Simulation summary

formula; space group; system; measured; method; result
OsTaBa2O6; P4/mmm; -; -; PBEsol; formation energy -2.49 eV/atom
Ti2MnRu; P4/mmm; -; -; SevenNet-l3i5 (machine-learned potential); volume 14.2 Å³/atom
BiPb6Na2SbO12; R-3; -; -; WC; computed smallest direct gap 1.193 eV
HfTiS4; -; sheet, on the lattice of HfTiSe4; -; HSE06; electron affinity 5.32 eV
Sn2TiS4Se2; P-3m1; -; -; HSEsol; computed band gap 0.91 eV
ZnCd2MgO4; P3m1; -1.2% equibiaxial strain in (10-10); -; PBE; volume 14.6 Å³/atom
InNi4Mn2Sb; R-3m; +1% equibiaxial strain in (0001); -; PET-OMat-S (machine-learned potential); "energy relative to the unstrained cell 2.247 meV/atom; mean in-plane stress, positive in tension 2.575 GPa"
Bi2Sb4Se6Te3; -; atomically thin sheet; -; LDA; electron affinity 5.16 eV
Nb2ZnSe6; P42/mnm; -; -; PBE; "density 5.600 g/cm³; mean distance to the nearest neighbour 2.560 Å; lattice constant a 6.214 Å; lattice constant c 11.13 Å; mean distance from the Zn site to its 6 nearest neighbours 2.611 Å"
W3Ta3N4; P4mm; uniaxial [110] strain of +0.5%; -; r²SCAN; mean transverse strain -0.120 %
Ti2ZrS5Se; P3m1; -; -; PBE+D3(BJ); formation energy -1.44 eV/atom
In2Au3Pd2Ge3; P2/m; using the Pd2Au3In2Sn3 cell parameters; -; PBEsol; density of states within about 0.2 eV of the Fermi level 0.373 states/eV per atom
fct PtCo; -; -; net moment 1.2 μB/atom; r²SCAN; magnetic moment 1.20 μB/atom
AlScYN3; P3m1; -; -; PBE; bulk modulus 190 GPa
Mg2PCl; R3m; -; -; PET-OMat-S+D3(BJ) (machine-learned potential); formation energy -0.91 eV/atom
epsilon-gallium selenide; -; -; smallest direct gap 2.03 eV (ε, single crystal, optical absorption); HSE06@PBE; computed smallest direct gap 1.518 eV